{"compound": "AlB2-type TaB2", "method": "HSE06", "calculated band gap Eg [eV]": 0.0, "lab value": "band gap = 0 eV (metallic, no gap)"}
{"compound": "CaSn2Se3", "space_group": "P-3m1", "method": "PBEsol", "K0 [GPa]": 55}
{"compound": "Sc2YS", "space_group": "R-3m, #166", "method": "SevenNet-l3i5 (machine-learned potential)", "elastic constant C44 [GPa]": 18.14, "Poisson's ratio νH in the Hill approximation": 0.329, "speed of sound (longitudinal, polycrystalline) [km s⁻¹]": 4.784, "polycrystalline transverse sound velocity [km s⁻¹]": 2.415, "Debye temperature derived from elastic moduli [K]": 279.6}
{"compound": "Xe", "space_group": "Im-3m", "method": "LDA", "onset energy of strong light absorption (abs. coeff. 10/μm) [eV]": 6.729, "589 nm reflectivity [%]": 7.491, "optical constant n at 589 nm": 1.754, "k (589 nm)": 0.000, "optical constant n at 193 nm": 2.257, "k (193 nm)": 0.119, "lab value": "Xe (solid, Fm-3m): refractive index = 1.485 (at 589 nm, 80 K)"}
{"compound": "Hf4SnS7Se3", "space_group": "P3m1", "method": "B1WC", "calculated Eg (direct) [eV]": 2.195}
{"compound": "SrPbTeO6", "space_group": "P312, #149", "system": "in the SrSnTeO6 lattice", "method": "QSGW", "calculated band gap Eg [eV]": 5.5}
{"compound": "B2 MnRh", "method": "r²SCAN", "net magnetization [μB per atom]": 2.1}
{"compound": "Li2Ga2O3Te", "space_group": "C2", "method": "SevenNet-0 (machine-learned potential)", "G_VRH [GPa]": 15.95, "Young's modulus (Voigt–Reuss–Hill average) [GPa]": 42.81, "Poisson's ratio νH in the Hill approximation": 0.342, "speed of sound (longitudinal, polycrystalline) [km s⁻¹]": 4.181, "polycrystalline transverse sound velocity [km s⁻¹]": 2.049, "Debye temperature derived from elastic moduli [K]": 261.6}
{"compound": "Cs2Na2HgSb2", "space_group": "R-3m, #166", "method": "PBEsol", "elastic constant C11 [GPa]": 19.07, "elastic constant C12 [GPa]": 6.47, "elastic constant C13 [GPa]": 7.94, "elastic constant C33 [GPa]": 29.66, "elastic constant C44 [GPa]": -2.10}
{"compound": "BaSrSnO4", "space_group": "Cmc2_1, #36", "method": "HSE06", "E_f [eV atom⁻¹]": -2.5}
{"compound": "Co3Pd", "space_group": "Pmmn", "system": "on the lattice of Co3Ni", "method": "PBEsol", "density of electronic states g(E) within roughly 0.2 eV on either side of the Fermi level [states/eV per atom]": 0.670, "spin polarisation near the Fermi level [%]": -56.65, "max. atomic spin moment ms [μ_B]": 1.690}
{"compound": "CsLaGe2O6", "space_group": "P4/mmm", "method": "PBEsol", "average volume per atom [A^3/atom]": 12}
{"compound": "Y4Sb3Bi", "space_group": "Pmmm, #47", "method": "HSE06", "density of electronic states g(E) within roughly 0.4 eV on either side of the Fermi level [states/eV per atom]": 0.089}
{"compound": "Cs2O", "space_group": "Pnnm, #58", "method": "PBEsol", "average volume per atom [A^3/atom]": 32, "lab value": "Cs2O (R-3m): volume = 33.10 Å³/atom (diffraction)"}
{"compound": "LaY4", "space_group": "R-3m, #166", "method": "r²SCAN+D3(BJ)-ATM", "average volume per atom [A^3/atom]": 33}
{"compound": "Ta3CrAl2C2", "space_group": "P3m1, #156", "method": "SOGGA", "E_f [eV atom⁻¹]": -0.5}
{"compound": "UIr2Ge2", "space_group": "I4/mmm, #139", "system": "+3% biaxial strain in (001), no Poisson relaxation", "method": "HSE06", "remark": "not the ground state; doubtful", "strain energy Es [meV per atom]": 34.73, "mean in-plane stress σ∥ (positive = tensile) [GPa]": 9.637}
{"compound": "Mg2Ni10As3P", "space_group": "C2, #5", "method": "HSE06", "average volume per atom [A^3/atom]": 13}
{"compound": "TiV2CrN4", "space_group": "Imma, #74", "system": "Imma ordered phase, 62% dissimilar pairs", "method": "PBEsol", "remark": "doubtful", "density of electronic states g(E) within roughly 0.4 eV on either side of the Fermi level [states/eV per atom]": 0.624, "spin polarisation near the Fermi level [%]": -11.47, "max. atomic spin moment ms [μ_B]": 2.071, "relative energy vs. P2/m ordering [meV per atom]": -17.52}
{"compound": "zincblende MnTe", "system": "under biaxial strain of +1.5% in the (111) plane", "method": "r²SCAN", "average volume per atom [A^3/atom]": 33, "lab value": "unstrained MnTe (P63/mmc): volume = 24.89 Å³/atom (diffraction)"}
{"compound": "Nb2Re2S5Te3", "space_group": "P3m1, #156", "system": "+2% biaxial strain in (0001), no Poisson relaxation", "method": "r²SCAN+D3(BJ)", "calculated band gap Eg [eV]": 0.0}
{"compound": "HfS2I2", "space_group": "P-1, #2", "method": "PET-MAD-S 1.6+D3(BJ) (machine-learned potential)", "G_VRH [GPa]": 12.15, "Young's modulus (Voigt–Reuss–Hill average) [GPa]": 30.04, "Poisson's ratio νH in the Hill approximation": 0.237}
{"compound": "CaGa4O7", "space_group": "C2/c, #15", "system": "under uniaxial strain of +1% in the [010] direction", "method": "PBEsol", "calculated Eg (direct) [eV]": 2.622}
{"compound": "InB3AsSb3", "space_group": "Amm2, #38", "method": "r²SCAN", "average volume per atom [A^3/atom]": 21}
{"compound": "C14H12N2O4", "space_group": "P-1, #2", "method": "r²SCAN+rVV10", "remark": "doubtful: the cell may not be fully relaxed", "directional harmonic mean hole mass ⟨1/mh*⟩⁻¹ [m_e]": 3.604}
{"compound": "CuAuSn", "space_group": "I4/mmm, #139", "system": "under biaxial strain of +1% in the (001) plane", "method": "HSE06", "density of electronic states g(E) within roughly 0.2 eV on either side of the Fermi level [states/eV per atom]": 0.250, "strain energy Es [meV per atom]": 1.790, "mean in-plane stress σ∥ (positive = tensile) [GPa]": 1.549}
{"compound": "MgMn2O4", "space_group": "Fd-3m", "system": "on the lattice of MgNi2O4", "method": "r²SCAN", "avg. NN distance rNN [Å]": 1.930, "average Mn-site bond length (6 nearest neighbors) [Å]": 1.976}
{"compound": "V2RhPd", "space_group": "P4/mmm, #123", "method": "LDA", "density of electronic states g(E) within roughly 0.2 eV on either side of the Fermi level [states/eV per atom]": 1.006, "average Fermi velocity [10⁵ m/s]": 3.616}
{"compound": "Pb3ZrTi2O9", "space_group": "Pm", "system": "+0.8% uniaxial strain along [001]", "method": "B3LYP", "calculated Eg (direct) [eV]": 3.856}
{"compound": "Bi2GeO5", "space_group": "Cmc21", "system": "-1.2% uniaxial strain along [010]", "method": "PBEsol", "directional harmonic mean hole mass ⟨1/mh*⟩⁻¹ [m_e]": 1.459, "strain energy Es [meV per atom]": 0.693, "uniaxial stress (tension positive) [GPa]": -1.189}
{"compound": "La6O6SeS2", "space_group": "P-31m, #162", "method": "PBEsol", "remark": "doubtful: two programs disagree under PBEsol", "calculated band gap Eg [eV]": 2.7}
{"compound": "Cr3Sn", "space_group": "Pm-3n, #223", "method": "PBEsol", "density of electronic states g(E) within roughly 0.2 eV on either side of the Fermi level [states/eV per atom]": 0.919, "G_VRH [GPa]": 97.67, "Young's modulus (Voigt–Reuss–Hill average) [GPa]": 254.9, "elastic constant C11 [GPa]": 365.6, "elastic constant C12 [GPa]": 143.3, "elastic constant C44 [GPa]": 89.61}